First-principles data

compound  space group  case  method  result  experiment
Bi1 Br6 Cs2 Tl1  Fm-3m  (001) biaxial strain, ε = -0.75%  PET-OMat-S (machine-learned potential)  energy relative to the unstrained cell 0.552 meV/atom; mean in-plane stress, positive in tension -0.271 GPa  -
open-framework elemental silicon (Si24)  -  -  PET-MAD-S 1.6 (machine-learned potential)  elastic Debye temperature 565.3 K  Si (Fd-3m): Debye temperature = 625 K (approximate value)
Co1 F6 Mg1 Sr1  P-31c  -  PBE+U  energy of formation -3.49 eV per atom  -
ordered Si0.875Ge0.125  P-43m  -  GW (G0W0 from PBE)  calculated smallest direct gap 0.852 eV  -
Al2 Cu1  P-3m1  +1.5% uniaxial strain parallel to [1-100]  r2SCAN meta-GGA  volume 14.4 Å³ per atom  unstrained Al2 Cu1 (I4/mcm): volume = 14.96 Å³/atom (diffraction)
ordered CdS0.5Se0.5  P-4m2  -  PET-OMat-S (machine-learned potential)  lowest optical phonon at the zone centre (negative if imaginary) 47.95 cm⁻¹  -
La1 Lu1 O6 Sc2  I-42m  -  HSE06 hybrid DFT  calculated band gap 4.88 eV  -
CdHgCl4  P-4m2  -  PET-MAD-S 1.6+D3(BJ) (machine-learned potential)  energy of formation -1.06 eV per atom  -
alpha-caesium chloride  -  biaxially strained by +1% in the (111) plane, cell otherwise fixed  GW (G0W0 from PBE)  calculated band gap 7.78 eV  unstrained CsCl (Pm-3m): band gap = 8.3 eV
AlN  F-43m  -  DFT (PBEsol)  mean electronic relative permittivity 4.637; long-wavelength refractive index (mean over directions) 2.153; birefringence (extraordinary less ordinary index) 0.000  electronic permittivity = 4.2 (zinc blende); AlN (P63mc): refractive index = 2.1 (infrared)
Te  C2/m  at 2 GPa  DFT (PBEsol)  volume 28.6 Å³ per atom  Te (P3121) at ambient pressure: volume = 33.99 Å³/atom (diffraction)
Ca1 O6 Pb1 Ru2  I-42m  uniaxially strained by -3% along [100], zero transverse strain  MACE-MPA-0 (machine-learned potential)  energy relative to the unstrained cell 7.056 meV/atom; uniaxial stress, positive in tension -6.249 GPa  -